{"formula": "Co2B3", "sg": "P6_3/mmc", "xc": "r²SCAN+rVV10", "electronic DOS in a window of about ±0.2 eV centered on the Fermi energy [states/eV per atom]": 0.442}
{"formula": "TiS", "sg": "P-6m2", "xc": "r2SCAN", "electronic DOS in a window of about ±0.2 eV centered on the Fermi energy [states/eV per atom]": 0.162, "Fermi velocity averaged over the Fermi surface [10⁵ m/s]": 2.400, "GH [GPa]": 107.8, "Hill Young's modulus EH [GPa]": 260.5, "second-order elastic constant C11 [GPa]": 243.6, "second-order elastic constant C12 [GPa]": 85.41}
{"formula": "YNi4Cd", "sg": "F-43m", "case": "+1% biaxial strain in the (001) plane", "xc": "WC", "electronic DOS in a window of about ±0.2 eV centered on the Fermi energy [states/eV per atom]": 0.773}
{"formula": "Sc5PSe4", "sg": "I4/m", "xc": "r2SCAN", "electronic DOS in a window of about ±0.2 eV centered on the Fermi energy [states/eV per atom]": 0.468}
{"formula": "SrPt2PbGe", "sg": "P4/nmm", "xc": "LDA", "electronic DOS in a window of about ±0.2 eV centered on the Fermi energy [states/eV per atom]": 0.507}
{"formula": "NpP", "sg": "P-6m2", "xc": "PBEsol+SOC", "electronic DOS in a window of about ±0.2 eV centered on the Fermi energy [states/eV per atom]": 2.037, "largest atomic spin magnetic moment [μB]": 3.264, "magnitude of the largest atomic orbital magnetic moment [μB]": 3.183, "E − E_rocksalt [meV per atom]": 303.2, "experiment": "NpP (NaCl type, Fm-3m): ordered moment 1.8 μB (for Np, smaller of two moments in 3+3- structure)"}
{"formula": "Sr2Fe2OSe2F2", "sg": "I4/mmm", "case": "spins ferromagnetic", "xc": "BEEF-vdW", "electronic DOS in a window of about ±0.2 eV centered on the Fermi energy [states/eV per atom]": 0.413, "spin polarization near EF [%]": -25.89, "largest atomic spin magnetic moment [μB]": 3.372}
{"formula": "ordered Hf0.5Zr0.5B2", "sg": "P6/mmm", "case": "-1% biaxial strain in the (10-10) plane", "xc": "r2SCAN", "electronic DOS in a window of about ±0.2 eV centered on the Fermi energy [states/eV per atom]": 0.098, "total energy per atom referenced to zero strain [meV per atom]": 3.974, "average in-plane stress (tensile positive) [GPa]": -6.456}
{"formula": "C40 TaSi2", "sg": "P6_422", "xc": "WC", "electronic DOS in a window of about ±0.2 eV centered on the Fermi energy [states/eV per atom]": 0.353}
{"formula": "TaPtS2Se2", "sg": "P2/m", "xc": "OFR2", "electronic DOS in a window of about ±0.2 eV centered on the Fermi energy [states/eV per atom]": 0.522}
{"formula": "HfCrAu6", "sg": "P4/mmm", "xc": "r²SCAN-L", "remark": "not the ground state", "electronic DOS in a window of about ±0.2 eV centered on the Fermi energy [states/eV per atom]": 0.592, "spin polarization near EF [%]": 0.76, "largest atomic spin magnetic moment [μB]": 3.989}
{"formula": "SrHgIn3", "sg": "I4mm", "xc": "PBEsol", "electronic DOS in a window of about ±0.2 eV centered on the Fermi energy [states/eV per atom]": 0.253}
{"formula": "CoPtNi2", "sg": "I-4m2", "xc": "rev-vdW-DF2", "electronic DOS in a window of about ±0.2 eV centered on the Fermi energy [states/eV per atom]": 1.288, "Fermi velocity averaged over the Fermi surface [10⁵ m/s]": 2.575, "spin polarization near EF [%]": -64.96, "largest atomic spin magnetic moment [μB]": 1.754}
{"formula": "body-centered cubic Nb", "xc": "LDA+SOC", "electronic DOS in a window of about ±0.2 eV centered on the Fermi energy [states/eV per atom]": 1.509, "Fermi velocity averaged over the Fermi surface [10⁵ m/s]": 5.653}
{"formula": "CuAu-type NiPt", "case": "-1.2% biaxial strain in the (100) plane", "xc": "WC", "electronic DOS in a window of about ±0.2 eV centered on the Fermi energy [states/eV per atom]": 1.607, "Fermi velocity averaged over the Fermi surface [10⁵ m/s]": 3.059, "spin polarization near EF [%]": -27.95, "largest atomic spin magnetic moment [μB]": 0.583, "experiment": "unstrained Ni0.5Pt0.5 (alloy, Fm-3m): ordered moment 0.28 μB (for Ni, magnetic diffuse neutron scattering)"}
{"formula": "Cd3PbS3Se", "sg": "P4/mmm", "xc": "LDA+SOC", "electronic DOS in a window of about ±0.2 eV centered on the Fermi energy [states/eV per atom]": 0.161}
{"formula": "Hf3Au", "sg": "P4/mmm", "xc": "OFR2", "electronic DOS in a window of about ±0.2 eV centered on the Fermi energy [states/eV per atom]": 0.792, "Fermi velocity averaged over the Fermi surface [10⁵ m/s]": 2.790}
{"formula": "V2NiRh", "sg": "Cmcm", "xc": "SCAN+rVV10", "electronic DOS in a window of about ±0.2 eV centered on the Fermi energy [states/eV per atom]": 0.940}
{"formula": "CaCdMg4Cu4", "sg": "P-1", "xc": "HSE12s", "electronic DOS in a window of about ±0.2 eV centered on the Fermi energy [states/eV per atom]": 0.379}
{"formula": "SrMgAg2In2", "sg": "P-3m1", "case": "+0.5% biaxial strain in the (0001) plane", "xc": "r2SCAN", "electronic DOS in a window of about ±0.2 eV centered on the Fermi energy [states/eV per atom]": 0.398, "total energy per atom referenced to zero strain [meV per atom]": 0.465, "average in-plane stress (tensile positive) [GPa]": 0.690}
{"formula": "CoNiSi", "sg": "P63/mmc", "case": "on the lattice of CoPdSi", "xc": "revTPSS", "electronic DOS in a window of about ±0.2 eV centered on the Fermi energy [states/eV per atom]": 0.847, "largest atomic spin magnetic moment [μB]": 0.001}
{"formula": "A15 V3Au", "case": "-1% uniaxial strain along [001]", "xc": "AM05", "electronic DOS in a window of about ±0.2 eV centered on the Fermi energy [states/eV per atom]": 1.789}
{"formula": "Co3Si", "sg": "Cmcm", "xc": "PBEsol", "electronic DOS in a window of about ±0.2 eV centered on the Fermi energy [states/eV per atom]": 0.682, "spin polarization near EF [%]": -33.48, "GH [GPa]": 129.8, "Hill Young's modulus EH [GPa]": 332.2, "largest atomic spin magnetic moment [μB]": 1.588, "Voigt-Reuss-Hill Poisson ratio ν_VRH": 0.279}
{"formula": "TiMoIr4Ag2", "sg": "P-4m2", "xc": "r2SCAN", "electronic DOS in a window of about ±0.2 eV centered on the Fermi energy [states/eV per atom]": 0.610}
{"formula": "C15 NbCo2", "sg": "Fd-3m", "xc": "LDA", "electronic DOS in a window of about ±0.2 eV centered on the Fermi energy [states/eV per atom]": 1.589}
{"formula": "Au3In2", "sg": "R-3m", "xc": "PBEsol", "electronic DOS in a window of about ±0.2 eV centered on the Fermi energy [states/eV per atom]": 0.342, "total-energy difference E − E_P-3m1 [meV per atom]": 100.9}
{"formula": "Mg2Ti4CN", "sg": "P-3m1", "case": "-3% uniaxial strain along [0001], other dimensions held", "xc": "PBEsol", "electronic DOS in a window of about ±0.2 eV centered on the Fermi energy [states/eV per atom]": 0.697, "total energy per atom referenced to zero strain [meV per atom]": 8.921, "uniaxial stress (tension positive) [GPa]": -6.568}
{"formula": "MoPtSi", "sg": "Cmmm", "xc": "OFR2", "electronic DOS in a window of about ±0.2 eV centered on the Fermi energy [states/eV per atom]": 0.594}
{"formula": "ordered Ta0.625Nb0.375", "sg": "P4/mmm", "xc": "PBEsol", "electronic DOS in a window of about ±0.2 eV centered on the Fermi energy [states/eV per atom]": 1.439}
{"formula": "Ti2NbAl5", "sg": "I4/mmm", "case": "+6.75% shear strain between [100] and [001]", "xc": "BEEF-vdW", "electronic DOS in a window of about ±0.2 eV centered on the Fermi energy [states/eV per atom]": 0.641}
{"formula": "Mn4HgGaC2", "sg": "P-6m2", "case": "no spin", "xc": "r2SCAN", "electronic DOS in a window of about ±0.2 eV centered on the Fermi energy [states/eV per atom]": 1.349, "energy relative to the FM-initialized state [meV per Mn atom]": 750.0}
{"formula": "Hf2V3Rh", "sg": "R-3m", "case": "-1% biaxial strain in the (0001) plane", "xc": "HSE06", "electronic DOS in a window of about ±0.2 eV centered on the Fermi energy [states/eV per atom]": 0.311, "total energy per atom referenced to zero strain [meV per atom]": 2.919, "average in-plane stress (tensile positive) [GPa]": -2.826}